DFT results

Within vdW-DF-cx, Nb3B4 [Immm] is found to have a near-Fermi-level density of states (DOS, window half-width ≈ 0.2 eV) of 0.296 states/eV per atom. A sheet of NbSnSe4 was studied in r2SCAN+SOC, where its near-Fermi-level density of states (DOS, window half-width ≈ 0.2 eV) equals 0.449 states/eV per atom. SnCr5 [Cmmm] was studied in SevenNet-l3i5 (machine-learned potential), where its bulk modulus equals 191 GPa. Within r²SCAN, Cu3Pt2Co [Pmmm] (+1% biaxial strain in the (001) plane) is found to have a magnetic moment per atom of 0.43 μB per atom. Within HSE, AlInTe2 [R-3m] is found to have a near-Fermi-level density of states (DOS, window half-width ≈ 0.2 eV) of 0.132 states/eV per atom. Within GGA-PBEsol, Ag4TeSeS6 [P1] is found to have a heat of formation of -0.01 eV per atom. Within CAM-B3LYP, Sn2Cd2PSb3 [C2] is found to have a calculated band-gap energy of 2.30 eV. Within r2SCAN+D3(BJ), C6H12N2Te4 [P-1] (remark: doubtful) is found to have an electron effective mass of 1.48 m_0. Within DD-RSH-CAM, C3H6Cl6Si3 [P-1] (at 1 GPa) is found to have a calculated band-gap energy of 8.49 eV. Within GGA-PBEsol, Au6MnTi [C2/m] (remark: without LO-TO splitting) is found to have an ω_max(Γ) of 204 cm⁻¹. Within HSE, USbTe [I4/mmm] is found to have a calculated band-gap energy of 0.00 eV. Measurements on USbTe (P4/nmm) find a band gap of 0 eV (a metal, no gap). C2N2Se [Pbca] was studied in r2SCAN+D3(BJ), where its calculated lowest direct bandgap equals 3.770 eV. In3AuP2Te2 [P-4m2] was studied in r²SCAN, where its frequency of the lowest Γ-point optical mode (negative values denote imaginary frequencies) equals 13.10 cm⁻¹. Within HSE, TaLaBa2O6 [P2_1/c] (+1.2% biaxial strain in the (010) plane) is found to have a V/N of 16.3 Å^3/atom. HgSn4PbSe6 [P2/m] (+1% biaxial strain in the (010) plane) was studied in GGA-PBEsol, where its near-Fermi-level density of states (DOS, window half-width ≈ 0.4 eV) equals 0.268 states/eV per atom, its total energy per atom referenced to zero strain equals 1.236 meV per atom and its ⟨σ∥⟩ (tension positive) equals 0.726 GPa. Mo2CdMgO8 [P2] was studied in r²SCAN, where its mean distance between the cadmium site and the 6 closest atoms equals 2.265 Å. Within SCC-DFTB+LJ (tight binding), C20H8S2 [P21/c] (at 4 GPa) is found to have an electron effective mass of 5.78 m_0. cubic perovskite potassium metaniobate (at 4 GPa) was studied in MVS, where its electron effective mass equals 0.41 m_0. Within MACE-MPA-0 (machine-learned potential), MnRh2SO8 [P2/m] is found to have a bulk modulus of 148 GPa. Within GGA-PBEsol, zinc monosulfide (ZnS) [P3m1] (at 2 GPa) is found to have a frequency of the lowest Γ-point optical mode (negative values denote imaginary frequencies) of 12.81 cm⁻¹. Zn4NbCr [F-43m] was studied in PET-OMat-S (machine-learned potential), where its longitudinal sound speed in the polycrystalline material equals 5.034 km s⁻¹, its polycrystalline shear wave velocity equals 3.040 km s⁻¹ and its Debye temperature from elastic wave velocities equals 410.1 K. Mg2ZnHgSSe3 [Pm] (at 4 GPa) was studied in GGA-PBEsol, where its electron effective mass equals 0.11 m_0. In5Al3PSb7 [Pmm2] was studied in GGA-PBEsol, where its heat of formation equals -0.09 eV per atom. Sc6C [P-31m] was studied in GGA-PBEsol, where its elastic tensor component C33 equals 118.4 GPa, its elastic tensor component C44 equals 20.47 GPa, its Hill-averaged Poisson ratio equals 0.304, its longitudinal sound speed in the polycrystalline material equals 5.559 km s⁻¹, its polycrystalline shear wave velocity equals 2.951 km s⁻¹ and its Debye temperature from elastic wave velocities equals 353.9 K.